Within DFT-r2SCAN, MnAl (space group Pm-3m) (strained +1.5% in shear between [110] and [001]) is found to have a magnetic moment of 1.7 Bohr magnetons per atom.
LiAu2 (space group P-3m1) was studied in DFT-PBE, where its volume equals 16 A^3/atom.
4H-SiC was studied in DFT (LDA), where its orientationally averaged effective hole mass (harmonic average) equals 0.623 m_e. In experiments on it, the hole mass is 1 m_e (4H, density-of-states).
Within DFT-PBE, Fe3CoPd2 (space group P3m1) is found to have a magnetic moment of 1.7 Bohr magnetons per atom.
Within DFT-HSE06, BaSiF6 (space group P2/m) is found to have a calculated E_g^dir of 4.352 eV.
Within PBEsol0, 1T-SnSe2 (space group P-3m1) (-1.5% biaxial strain in the (0001) plane) is found to have a calculated E_g^dir of 2.415 eV. When unstrained SnSe2 (P-3m1) is measured, the smallest direct gap is 1.62 eV (optical measurement).
Within DFT-PBE, InGa2Al2Sb5 (space group Cm) (+2.4% biaxial strain in the (010) plane, other dimensions held) is found to have an energy relative to the unstrained structure of 11.29 meV/atom and an avg. in-plane stress (+ = tension) of 2.321 GPa.
diamond (C) ((001) plane strained biaxially by -1.5%) was studied in DFT-PBEsol, where its energy relative to the unstrained structure equals 9.524 meV/atom and its avg. in-plane stress (+ = tension) equals -18.61 GPa.
Within MACE-MPA-0 (machine-learned potential), RhCu3Al8 (space group C2) (-2.4% biaxial strain in the (001) plane) is found to have a volume of 15 A^3/atom.
Within MACE-MPA-0 (machine-learned potential), ordered Hf0.5Ti0.5NbO4 (space group Cmm2) is found to have a bulk elastic modulus of 195 GPa.
Within DFT-PBE, ordered Ta0.5Nb0.5P (space group Imm2) ((010) plane strained biaxially by -2.4%) is found to have a volume of 16 A^3/atom.
SnI2 (space group Pnma) was studied in r2SCAN+rVV10, where its volume equals 40 A^3/atom.
PtPdGeSi (space group Pmc21) was studied in DFT-r2SCAN, where its first-shell Pt bond distance (max.) equals 2.962 Å.
Within revTPSS, Sc2RuFeO6 (space group R3) is found to have a magnetic moment of 0.4 Bohr magnetons per atom.
BiVC2 (space group P3m1) was studied in PBE+D3(BJ), where its volume equals 16 A^3/atom.
wurtzite GaP (space group P63mc) (strained +5.4% in shear between [0001] and [11-20]) was studied in GW (G0W0@PBEsol), where its calculated E_g^dir equals 2.014 eV. When GaP (P63mc) is measured, the band gap is 2.19 eV (nanostructure, film, 10 K, photoluminescence excitation).
Within PBE+D3(BJ), TaW2ReSe8 (space group Pmm2) (+0.8% [001] uniaxial strain) is found to have a magnetic moment of 0.0 Bohr magnetons per atom.
Within DFT-PBEsol, TiPtSi (space group F-43m) is found to have a low-frequency dielectric constant of 23.
Within DFT-PBEsol, KCl (space group P63/mmc) (remark: doubtful: it includes the strain energy of another functional's geometry) is found to have a ΔE relative to the B1 phase of 70.49 meV/atom.
Ba2ZrPbO6 (space group P4/mmm) (+2% [001] uniaxial strain) was studied in DFT-PBEsol, where its energy relative to the unstrained structure equals 4.205 meV/atom and its applied uniaxial stress (σ > 0 for tension) equals 4.340 GPa.
Within DFT-r2SCAN, ordered GaP0.4As0.4Sb0.2 (space group Imm2) is found to have a wavenumber of the lowest-lying optical phonon at the Brillouin zone centre (negative if imaginary) of 52.53 cm-1.
CdSc2O4 (space group Fd-3m) was studied in DFT-PBEsol, where its ρ_calc equals 4.886 g/cc, its mean nearest-neighbor separation equals 2.124 Å, its lattice constant a equals 8.980 Å and its mean bond length between the Sc site and its 6 nearest neighbours equals 2.114 Å.
A 2D form of ordered MoSe0.5S1.5 was studied in HSE06@PBE, where its calculated E_g^dir equals 2.242 eV.
Within DFT-PBEsol, rutile SnO2 (space group P42/mnm) (-0.8% biaxial strain in the (001) plane) is found to have a lattice constant a of 4.735 Å, a lattice constant c of 3.236 Å, a ρ_calc of 6.900 g/cc, a mean nearest-neighbor separation of 2.051 Å, a shortest bond length from Sn to its first coordination sphere of 2.051 Å and a first-shell Sn bond distance (max.) of 2.073 Å. In the lab, unstrained SnO2 (P42/mnm) shows a density of 7 g/cm³ (288 to 298 K). In the lab, unstrained SnO2 (rutile, P42/mnm) shows a = 4.74, c = 3.19 Å.